We ran MACE-MPA-0 (machine-learned potential) on Na3MnCPO7 [P21/m] (+2% uniaxial strain along [001]) and found that its volume is 13 Å³ per atom. Measurements on unstrained Na3MnCPO7 (P21/m) find a volume of 12.01 Å³/atom (300 K, diffraction). When InGa2As3 [P3m1] (+0.8% biaxial strain in the (10-10) plane) is calculated with PBEsol+D4, the volume is 24 Å³ per atom. We ran DFT-r2SCAN on In5PAs3Sb [R3m] and found that its volume is 29 Å³ per atom. We ran DFT-PBEsol on TlSnF3 [Pm-3m] and found that its volume is 20 Å³ per atom. We ran PET-MAD-S 1.6 (machine-learned potential) on IrCu2Al3 [Fmm2] (at 6 GPa) and found that its volume is 13 Å³ per atom. We ran DFT (LDA) on WO₂ [#194] and found that its volume is 11 Å³ per atom. In experiments on WO2 (P21/c), the volume is 11.09 Å³/atom (diffraction). We ran DFT-PBE on B20 RuGe [P213] and found that its volume is 15 Å³ per atom. When Fe4Co3Ni [Cmmm] (-1% biaxial strain in the (001) plane) is calculated with DFT (LDA), the volume is 10 Å³ per atom. When CaCdI₄ [#10] is calculated with PBE+D3(BJ), the volume is 37 Å³ per atom. We ran BLYP on ordered Mg₀.₂₅Zn₀.₇₅O [#25] (-3% biaxial strain in the (001) plane) and found that its volume is 12 Å³ per atom. When PbMn₅SeTe₅ [#156] is calculated with DFT-PBE, the volume is 33 Å³ per atom. We ran DFT-PBEsol on B2 TiZn [Pm-3m] and found that its volume is 15 Å³ per atom. When cubic perovskite NaMoO₃ is calculated with DFT-PBE, the volume is 12 Å³ per atom. When ordered Hg₀.₂₅Zn₀.₇₅S [#6] (at 4.5 GPa) is calculated with Stillinger-Weber (force field), the volume is 20 Å³ per atom. We ran PBEsol+D3 on ordered Mg₀.₅Zn₀.₅O [#156] (-0.75% biaxial strain in the (11-20) plane) and found that its volume is 12 Å³ per atom. We ran SevenNet-l3i5 (machine-learned potential) on spinel MgGa₂O₄ [#227] and found that its volume is 11 Å³ per atom. We ran DFT-r2SCAN on rocksalt ZrC [#225] and found that its volume is 13 Å³ per atom. Experimentally, it has a volume of 12.98 Å³/atom (298 K, diffraction). We ran DFT (LDA) on Ge₂Si [#139] and found that its volume is 17 Å³ per atom. We ran Buckingham (force field) on TiO2 [Pnma] (+2% biaxial strain in the (010) plane) (remark: doubtful: it relaxed to a cell whose proportions differ from the given one's by over 8%) and found that its volume is 18 Å³ per atom. Experiment gives unstrained TiO2 (P42/mnm) a volume of 10.41 Å³/atom (diffraction). We ran DFT-PBEsol on Ga2NAs [P3m1] (+1.2% biaxial strain in the (0001) plane) and found that its volume is 17 Å³ per atom. We ran PBE+U on LiMn₃Ni₄O₁₂ [#204] and found that its volume is 10 Å³ per atom. When delta′-NbN (started as NiAs type) is calculated with DFT-PBE, the volume is 11 Å³ per atom. As measured, it has a volume of 10.55 Å³/atom (diffraction). When GaAl5PAs5 [Cm] is calculated with GFN1-xTB (tight binding), the volume is 22 Å³ per atom. When CsSnClI₂ [#47] (-1.5% uniaxial strain along [010]) is calculated with PET-MAD-S 1.6 (machine-learned potential), the volume is 42 Å³ per atom.